Calculations on FeHfScMg [P4mm] with PET-OMat-S (machine-learned potential) yield an atomic volume of 19.4 Å³/atom.
With PBEsol, we obtain for Al$_{2}$InPSb$_{2}$ [P3m1] an atomic volume of 27.8 Å³/atom.
Calculations on ScF3 [Pm-3m] with PBEsol yield an atomic volume of 16.3 Å³/atom. In the lab, it shows a volume of 16.15 Å³/atom (300 K, diffraction).
Calculations on Al$_{3}$BP$_{4}$ [Cm] with rev-vdW-DF2 yield an atomic volume of 18.2 Å³/atom.
With r2SCAN+D3(BJ), we obtain for Mo2Se3Te [C2/m] an atomic volume of 21.7 Å³/atom.
With PBEsol, we obtain for Y6SiTe3S2 [C2/m] an atomic volume of 24.8 Å³/atom.
With r2SCAN+D3(BJ), we obtain for Pt$_{2}$SnV$_{2}$Se$_{10}$ [Cm] an atomic volume of 21.9 Å³/atom.
With HSE06, we obtain for ordered FrZn$_{0.5}$Cd$_{0.5}$As [Amm2] an atomic volume of 34.5 Å³/atom.
With PET-OMat-S (machine-learned potential), we obtain for La2Cu3Ga6 [P-62m] an atomic volume of 19.3 Å³/atom.
With PBEsol, we obtain for BaSrIn2Al2Te8 [P422] an atomic volume of 34.9 Å³/atom.
With r2SCAN, we obtain for SnGa$_{4}$Sb$_{2}$Te [Fmm2] an atomic volume of 29.4 Å³/atom.
Calculations on InAgSTe [Cc] with PBEsol yield an atomic volume of 28.0 Å³/atom.
Calculations on BiMg$_{4}$SbP$_{2}$O$_{12}$ [Amm2] with PBEsol yield an atomic volume of 12.2 Å³/atom.
With PBEsol, we obtain for MoTi$_{2}$ZrGe$_{8}$ [C222] an atomic volume of 15.9 Å³/atom.
Calculations on ordered Cs$_{0.5}$K$_{0.5}$CaBi [P4mm] with r2SCAN yield an atomic volume of 43.5 Å³/atom.
Calculations on Cr$_{2}$Ta$_{2}$O$_{11}$ [R-3m] with r2SCAN+rVV10 yield an atomic volume of 14.0 Å³/atom.
Calculations on Pb$_{2}$HgBr$_{4}$ [C2/m] with PBEsol yield an atomic volume of 36.7 Å³/atom.
With r2SCAN+D3(BJ), we obtain for Pd$_{2}$ZrO$_{6}$ [P-31m] an atomic volume of 11.2 Å³/atom.
Calculations on Cu2SnS2Se [Cmc21] with PBEsol yield an atomic volume of 20.5 Å³/atom.
With PBEsol, we obtain for AlLa$_{2}$Si [P2$_{1}$/m] an atomic volume of 26.4 Å³/atom.
With r2SCAN, we obtain for V3C2 [P4/mbm] an atomic volume of 9.2 Å³/atom.
With r2SCAN+SOC, we obtain for IrWZrHf [F-43m] an atomic volume of 17.8 Å³/atom.
Calculations on Zn$_{2}$Pd$_{5}$Mg [I4/mmm] with r2SCAN yield an atomic volume of 14.6 Å³/atom.
Calculations on Lu$_{2}$O$_{2}$Se [P-3m1] with PBEsol yield an atomic volume of 15.9 Å³/atom.
Calculations on Ta$_{2}$C [Pnma] with HSE06 yield an atomic volume of 13.7 Å³/atom. As measured, Ta2C (P-3m1) has a volume of 13.77 Å³/atom (293 K, diffraction).
With PBEsol, we obtain for InKF$_{3}$ [R-3] an atomic volume of 18.4 Å³/atom.
With r2SCAN, we obtain for Cu$_{2}$Sr$_{2}$OSeF$_{2}$ [P4mm] an atomic volume of 16.0 Å³/atom.
With PBEsol, we obtain for GaMg$_{3}$ [Pm-3m] an atomic volume of 20.1 Å³/atom.
With PBEsol, we obtain for ordered Ba$_{4}$Si$_{0.5}$Ge$_{0.5}$Br$_{4}$ [P-1] an atomic volume of 42.0 Å³/atom.
With HISS, we obtain for Nb6Ag3Hg [Amm2] an atomic volume of 17.9 Å³/atom.
Calculations on Pd$_{3}$CoSe$_{6}$ [R-3] with PET-OMat-S (machine-learned potential) yield an atomic volume of 20.1 Å³/atom.
With PBEsol, we obtain for CsK2AsO4 [I-42m] an atomic volume of 19.9 Å³/atom.